Computed values

## RhPtNiGa intermetallic (F-43m), (110) surface, t_film = 6.3 Å
r2SCAN results
remark: doubtful: it includes the strain energy of another functional's geometry
surface energy σ: 1.62 J/m^2

## europium zinc silicide (EuZn2Si2) (Fmmm)
PET-OMat-S (machine-learned potential) results
volume per atom: 18.6 Å3/atom

## cadmium mercury zinc sulfide (CdHg3ZnS5) (Cm), neutral H interstitial (H_i), 30-atom cell, chemical potentials of the pure elements
MS-PBEl results
remark: doubtful: it includes the strain energy of another functional's geometry
formation enthalpy: 1.15 eV

## MgPb4S2Se3 (Cm), Bi on the Pb site (BiPb) (site 4 of 4), substitution level 1/12
mBEEF results
remark: doubtful: it includes the strain energy of another functional's geometry
substitutional energy: 1.39 eV

## Bi2Sb2S3Te3 (Pm), isolated sheet, 2 layers thick
rVV10 results
CBM effective mass: 0.12 m0

## calcium phosphide (CaP4) (P21/c), (010) surface, t_film = 10.3 Å
r2SCAN results
VBM depth below vacuum: 4.65 eV

## iron zirconium silicide (Fe2Zr3Si4) (C2/m)
SevenNet-0 (machine-learned potential) results
bulk modulus B: 156 GPa

## niobium iron selenide (NbFeSe2) (P21/c), Mn on the Fe site (MnFe), substitution level 1/8
rVV10 results
unit-cell parameter a: 7.632 angstrom
b: 6.144 angstrom
unit-cell parameter c: 7.912 angstrom
doped-site bond distance d_avg, averaged over the 9 nearest neighbours: 2.622 angstrom
change in average atomic volume: 0.180 %

## ZrIn2 intermetallic (I41/amd), (001) surface, t_film = 13.6 Å
LDA results
work function φ: 4.12 eV

## TbPo (Fm-3m), (110) surface, 9.0 Å film
HSE06 results
spin polarisation in the vicinity of the Fermi level: 40.45 %
max. atomic spin moment m_s: 6.301 μB

## Mg3Ir2CuIn3 intermetallic (P-62m), (10-10) surface, t_film = 13.2 Å
r2SCAN results
work function φ: 4.15 eV

## Cu3Au-type NbIr3, Fe on the Nb site (FeNb), substitution level 1/8
PBEsol results
density of states within about 0.4 eV of the Fermi energy: 0.532 states/eV per atom
spin polarisation in the vicinity of the Fermi level: 6.92 %
total spin moment m_s of the cell: 4.152 μB
max. atomic spin moment m_s: 3.172 μB

## RuCo intermetallic (P3m1)
optB88-vdW results
density of states within about 0.4 eV of the Fermi energy: 1.201 states/eV per atom
spin polarisation in the vicinity of the Fermi level: -8.41 %
max. atomic spin moment m_s: 1.429 μB

## delafossite AgInO2 (R-3m), Rh substituting for Ag, 1 in 7
r²SCAN+rVV10 results
remark: doubtful: differences from other cells or methods may come from unequal k-meshes, smearings or other settings
max. atomic spin moment m_s: 1.427 μB

## rubidium sodium tungsten oxide (Rb3NaW2O8) (P-3m1), S on the O site (SO) (2-fold site), substitution level 1/24
HSE06 results
remark: doubtful: it includes the strain energy of another functional's geometry
substitutional energy: 2.30 eV

## barium selenide (BaSe3) (P21212)
PBEsol results
calculated largest energy gap near the Fermi level: 0.413 eV
calculated occupied-unoccupied gap: 0.413 eV
expt.: BaSe3 (P-421m): band gap 1.6 eV (powder, optical absorption edge)

## chromium tantalum niobium carbide (CrTa2NbC4) (R3m), Hf on the Nb site (HfNb), substitution level 1/4
r²SCAN+rVV10 results
density of states within about 0.4 eV of the Fermi energy: 0.296 states/eV per atom
spin polarisation in the vicinity of the Fermi level: 2.32 %
total spin moment m_s of the cell: 9.115 μB
max. atomic spin moment m_s: 2.275 μB

## magnesium cadmium zinc oxide (MgCdZn4O6) (Pm), neutral missing O atom (VO) (site 4 of 6), 24 atoms/cell
HSE06 results
mean radial displacement of the defect's first coordination shell (positive outward): -0.151 angstrom
largest atomic shift in the host crystal: 0.343 angstrom

## Cd2HgTe3 (Cmc21)
HSEsol results
volume per atom: 34.0 Å3/atom

## hafnium niobium tungsten carbide (Hf2NbWC4) (C2/m), (010) surface, t_film = 7.9 Å
r²SCAN+SOC results
remark: doubtful: it includes the strain energy of another functional's geometry
surface energy σ: 3.24 J/m^2

## Zr3Se2 (Fmmm)
r²SCAN+rVV10 results
density of states within about 0.4 eV of the Fermi energy: 0.417 states/eV per atom

## wolframite-type ScTaO4, Ir on the Ta site (IrTa), Ir doping level: 25%
PBEsol results
remark: doubtful: two programs disagree under PBEsol
max. atomic spin moment m_s: 0.864 μB

## Zr3GeO8 (I-42m), Rh on the Zr site (RhZr) (8-fold site), substitution level 1/6
vdW-DF-cx results
total spin moment m_s of the cell: 1 μB
max. atomic spin moment m_s: 0.546 μB

## lithium osmium chloride (Li2OsCl6) (R-3), Al on the Os site (AlOs), substitution level 1/4
OFR2 results
density of states within about 0.4 eV of the Fermi energy: 0.305 states/eV per atom
spin polarisation in the vicinity of the Fermi level: -94.45 %
total spin moment m_s of the cell: 7 μB
max. atomic spin moment m_s: 1.604 μB

## RhPd8 intermetallic (I4/mmm), (110) surface, t_film = 11.6 Å
HSEsol results
remark: doubtful: it includes the strain energy of another functional's geometry
surface energy σ: 1.71 J/m^2

## CaPt4Au8 intermetallic (C2/m), Ag on the Au site (AgAu) (next to 6 Au and 4 Pt), substitution level 1/16
SevenNet-l3i5 (machine-learned potential) results
substitutional energy: 0.11 eV

## Pb4S3Se (P-1)
HSE06 results
calculated largest energy gap near the Fermi level: 0.828 eV
calculated occupied-unoccupied gap: 0.828 eV

## FrGaS2 (C2/c), (001) surface, 10.9 Å film
PBEsol results
calculated band gap: 2.56 eV

## La3Ir2 intermetallic (R-3), Gd on the La site (GdLa) (14-fold site), substitution level 1/18
HSE06 results
remark: doubtful: it includes the strain energy of another functional's geometry
substitutional energy: -0.17 eV

## La3AuS6 (P-1)
PBEsol results
enthalpy of formation: -1.65 eV atom⁻¹

## potassium titanium iron oxide (K2TiFeO6) (P4mm), Pb on the Ti site (PbTi), substitution level 1/4
r2SCAN results
unit-cell parameter a: 3.625 angstrom
unit-cell parameter c: 10.76 angstrom
doped-site bond distance d_avg, averaged over the 5 nearest neighbours: 2.103 angstrom
change in average atomic volume: 2.473 %

## BeZn2STe2 (P63mc), (10-10) surface, t_film = 3.5 Å
r²SCAN+rVV10+SOC results
electron affinity χ: 3.03 eV